crystal & symmetry & system & theory & remark & calculated bandgap [eV] & measured \\
\hline
ScInN2 & C2/m & - & r²SCAN & - & 1.85 & - \\
Cu$_{2}$InGaO$_{4}$ & P$\bar{3}$m1, No. 164 & - & LDA & - & 0.35 & - \\
rock-salt SnSe & Fm-3m & (110) surface, 14.7 Å film & r²SCAN+rVV10 & - & 0.00 & bulk SnSe (B29, Pnma): band gap = 0.88 eV \\
rock salt sodium bromide & Fm$\bar{3}$m, No. 225 & - & AM05 & - & 4.10 & band gap = 7.7 eV (single crystal) \\
MnNiTe$_{2}$ (10$\bar{1}$0) & P$\bar{3}$m1, No. 164 & 6.9 Å thick & MS2 & doubtful & 0.00 & - \\
α-HAlO$_{2}$ (010) & - & 5.7 Å thick & GGA-PBEsol & - & 4.42 & - \\
NaAg2SbS4 & I-42m & (100) surface, 6.1 Å film & PBE+D3(BJ) & - & 1.32 & - \\
lithium aluminum disulfide (11$\bar{2}$0) & P3m1, No. 156 & 11.3 Å thick & GGA-PBEsol & - & 2.36 & - \\
Pd$_{2}$SiGe & Pmc2$_{1}$, No. 26 & - & BLYP & - & 0.00 & - \\
In$_{3}$Al$_{3}$P$_{5}$As & P1, No. 1 & - & SCAN & - & 1.63 & - \\
MgCdS$_{2}$ & - & thin film exposing the (11$\bar{2}$0) face, slab thickness ca. 8 Å, Miller indices {110} in the underlying cubic lattice, Te substitution at the outermost S positions & r²SCAN & - & 1.78 & - \\
Sb2Se2Te & R-3m & sheet, 2 layers & HSE & doubtful: the k-points may have missed a band edge, or a crossing of bands & 0.90 & - \\
GaAlO$_{3}$ & R$\bar{3}$, No. 148 & - & GGA-PBE & - & 3.74 & GaAlO3 (alloy, R-3c): band gap = 6.45 eV (film, XPS energy-loss onset) \\
MoSSe & P$\bar{3}$m1, No. 164 & isolated sheet, 3 ML & GGA-PBE & - & 0.30 & MoSSe (P3m1): optical gap = 1.78 eV (film, 1 layer, 0 K, photoluminescence of the neutral exciton) \\
In$_{2}$GaP$_{2}$As & I$\bar{4}$m2, No. 119 & - & HSE & - & 1.31 & - \\
hexagonal lanthanum(III) oxide & - & - & HSE06@PBE & - & 5.72 & band gap = 6.0 eV (approximate) \\
MgHgI$_{4}$ & P2$_{1}$/m, No. 11 & - & PBE0 & - & 3.26 & - \\
diamond cubic elemental silicon (001) & - & H-terminated 4.1 Å slab & HSE06@PBE & - & 2.97 & bulk Si (diamond, Fd-3m): band gap = 1.17 eV \\
In8Ga4PNSb10 & P3m1 & - & r²SCAN & - & 0.00 & - \\
KTl$_{2}$Li$_{3}$I$_{3}$Br$_{3}$ & Cm, No. 8 & - & HSEsol & - & 3.24 & - \\
Sc$_{2}$GeSiO$_{7}$ & Cm, No. 8 & - & TPSS & - & 4.75 & - \\
Ti$_{2}$TaPd$_{3}$SiGe$_{2}$ & Pm, No. 6 & - & LAK & - & 0.00 & - \\
CdMgO$_{2}$ & R$\bar{3}$m, No. 166 & - & HSE03 & - & 2.68 & - \\
SnGeSe2 & Pmc21 & sheet, 2 layers & r²SCAN+rVV10 & - & 1.01 & - \\
CuAsS & - & thin film exposing the (001) face, around 11 Å in thickness & r²SCAN & - & 0.00 & - \\
Cd$_{2}$SeTe & P3m1, No. 156 & - & GGA-PBEsol & - & 0.16 & - \\
Ag$_{3}$Cr$_{3}$SeS$_{2}$Te$_{3}$ & Cm, No. 8 & - & GGA-PBEsol & - & 0.00 & - \\
tetragonal tin(II) oxide & - & isolated sheet, 2 ML & LDA & - & 0.79 & SnO (P4/nmm): optical gap = 4.2 eV (nanostructure, 1 layer, electron energy-loss onset) \\
ScInAl$_{2}$O$_{6}$ & R3, No. 146 & - & LDA & - & 3.47 & - \\
Mg2PCl & P3m1 & (11-20) surface, 5.9 Å film & GGA-PBE & - & 1.11 & - \\
ilmenite sodium metabismuthate (11$\bar{2}$0) & R$\bar{3}$, No. 148 & 8.4 Å thick & r²SCAN+rVV10 & - & 1.34 & bulk NaBiO3 (R-3): band gap = 2.6 eV \\
vacancy-ordered double perovskite rubidium hexachlorotellurate(IV) & Fm$\bar{3}$m, No. 225 & (111) surface plane, 18.3 Å thick & r²SCAN & - & 2.84 & bulk Rb2TeCl6 (Fm-3m): optical gap = 2.38 eV (300 K, diffuse reflectance) \\